Simulation summary

orthorhombic RbAlS2 (110) surface [Ama2], thickness t = 7.8 Å; HSE06; computed smallest direct gap: 3.556 eV
tetragonal NaHgPS4 [I-4]; HISS; computed smallest direct gap: 4.319 eV; hole mass (harmonic mean over directions): 1.481 m_e
tetragonal RbSrSb (100) surface [P4/nmm], thickness t = 5.6 Å; HSE06; computed smallest direct gap: 1.252 eV
tetragonal Hg2STe (110) surface [I-42d], thickness t = 4.4 Å; mBEEF; computed smallest direct gap: 1.448 eV
rhombohedral Bi2Te3 [R3m], two-dimensional (2D) nanosheet, 3L; HISS; computed smallest direct gap: 1.037 eV; hole mass (harmonic mean over directions): 1.300 m_e [expt.: bulk Bi2Te3 (R-3m): smallest direct gap 0.18 eV]
hexagonal SrTe (10-10) surface [P63/mmc], thickness t = 11.9 Å; GGA-PBEsol; computed smallest direct gap: 1.704 eV [expt.: bulk SrTe (Fm-3m): smallest direct gap 3.6 eV (optical spectroscopy)]
rhombohedral TiSnPtS6 [R3], two-dimensional (2D) nanosheet, 1 layer thick; r2SCAN+rVV10; computed smallest direct gap: 1.396 eV
orthorhombic In2TiO3 (100) surface [Pnma], thickness t = 17.9 Å; HSE06; computed smallest direct gap: 1.712 eV
tetragonal Cs2SnCl2I2 (100) surface [I4/mmm], thickness t = 13.8 Å; HSE12s; computed smallest direct gap: 2.436 eV [expt.: bulk Cs2SnCl2I2 (I4/mmm): optical gap 2.62 eV]
monoclinic Rb2Cd2OSe2 [C2/m]; r2SCAN+D4; computed smallest direct gap: 1.845 eV
KLi2AsBr6 [R-3], (11-20) surface, 13.4 Å film; HSE03; computed smallest direct gap: 3.418 eV
monoclinic Ba2InPbP (010) surface [P21/m], thickness t = 4.7 Å; HSEsol; computed smallest direct gap: 0.666 eV
Ba2HfSe4 [I4/mmm], (100) surface, 5.1 Å film; HISS; computed smallest direct gap: 2.896 eV
monoclinic Ag2GeTe3 (010) surface [Cc], thickness t = 20.0 Å; HSEsol+SOC; computed smallest direct gap: 0.543 eV
LaAgInGa [F-43m], (110) surface, 5.0 Å film; HSE12+SOC (remark: doubtful: the gap is so narrow that the bands may be crossed or inverted); computed smallest direct gap: 0.111 eV
monoclinic Pb3S2Br2 (110) surface [C2/m], thickness t = 8.0 Å; LDA; computed smallest direct gap: 2.078 eV
monoclinic Sb4S3Te3 [P2/m], two-dimensional (2D) nanosheet, 1 layer thick; vdW-DF-cx (remark: doubtful: the gap is so narrow that the bands may be crossed or inverted); computed smallest direct gap: 0.281 eV
trigonal RbHgTlCl6 (11-20) surface [P312], thickness t = 3.4 Å; HSE06; computed smallest direct gap: 4.145 eV
MgCdSSe [Pmn21], (100) surface, 6.2 Å film; HSE06; computed smallest direct gap: 3.316 eV
In3Ga5Se4S4 [Pm], sheet, 2 layers; r2SCAN+D3(BJ); computed smallest direct gap: 1.858 eV
monoclinic BeP2 (001) surface [C2/c], thickness t = 11.2 Å; HISS; computed smallest direct gap: 1.808 eV
monoclinic Al2O3 (001) surface [P21/c], thickness t = 7.5 Å; r2SCAN+D3(BJ)-ATM; computed smallest direct gap: 3.662 eV [expt.: bulk Al2O3 (sapphire, R-3c): band gap 9.0 eV]
orthorhombic Sr2CeO4 (010) surface [Pbam], thickness t = 10.3 Å; HISS+SOC; computed smallest direct gap: 4.765 eV
AgBS2, (100)-cut slab, roughly 13 angstroms thick, using the ordered phase's crystallographic axes, outermost sulfur atoms replaced by selenium; HSE06; computed smallest direct gap: 2.316 eV